{"formula": "Al3AsSb2", "sg": "P3m1", "case": "-0.8% biaxial strain in the (0001) plane", "xc": "DFT (LDA)", "energy relative to the unstrained cell [meV/atom]": 1.400, "mean in-plane stress, positive in tension [GPa]": -1.071}
{"formula": "PtCuF6", "sg": "#148", "case": "ε_[0001] = -2%, uniaxial", "xc": "DFT-r2SCAN", "volume [Å³/atom]": 12, "experimental value": "unstrained PtCuF6 (P-1): volume 12.28 Å³/atom (diffraction)"}
{"formula": "Y2B2O4SeS", "sg": "#8", "xc": "DD-PBE0+SOC", "calculated band gap [eV]": 4.3}
{"formula": "Pt8Co", "sg": "#139", "case": "P = 15 GPa", "xc": "HSEsol", "density of states within about 0.2 eV of the Fermi level [states/eV per atom]": 0.598, "spin polarisation near the Fermi level [%]": 3.70, "largest spin moment on one atom [μB]": 2.447}
{"formula": "3R-niobium disulfide", "xc": "r2SCAN+D3(BJ)", "lowest optical phonon at the zone centre (negative if imaginary) [cm⁻¹]": 219.6}
{"formula": "AlAgSiTe4", "sg": "#82", "xc": "DFT-PBEsol", "mean electron mass [m_e]": 0.41}
{"formula": "Cd4SSe2Te", "sg": "#160", "xc": "r2SCANh", "calculated smallest direct gap [eV]": 0.915}
{"formula": "SrCuBr4", "sg": "I4/mcm", "xc": "DFT-HSE06", "net moment [μB/atom]": 0.2}
{"formula": "Mg3Te2S", "sg": "#9", "case": "(001) in-plane biaxial strain of -0.75%", "xc": "DFT-r2SCAN", "volume [Å³/atom]": 29}
{"formula": "Ga5PBi3Sb", "sg": "#44", "xc": "DFT-HSE06", "calculated band gap [eV]": 0.0}
{"formula": "AgBa2P", "sg": "#160", "xc": "DFT (LDA)", "lowest optical phonon at the zone centre (negative if imaginary) [cm⁻¹]": 68.77}
{"formula": "GaIn2Zr", "sg": "#139", "xc": "DFT-r2SCAN", "resistivity times mean free path, ρλ (in the basal plane) [10⁻¹⁶ Ω m²]": 17.30, "resistivity times mean free path, ρλ (along c) [10⁻¹⁶ Ω m²]": 19.10}
{"formula": "Sc2ZnO4", "sg": "R3m", "case": "at 4 GPa", "xc": "DFT-HSE06", "calculated band gap [eV]": 4.5}
{"formula": "Al2InPAs2", "sg": "#44", "case": "P = 4 GPa", "xc": "MACE-MPA-0 (machine-learned potential)", "volume [Å³/atom]": 23}
{"formula": "HgCu2GeSe2Te2", "sg": "#42", "xc": "r2SCAN+SOC", "remark": "doubtful: it includes the strain energy of another functional's geometry", "energy of formation [eV/atom]": -0.2}
{"formula": "CoFCl", "sg": "P21/m", "xc": "DFT (LDA)", "remark": "doubtful: it relaxed to a cell whose proportions differ from the given one's by over 8%; without LO-TO splitting", "top optical phonon [cm-1]": 393}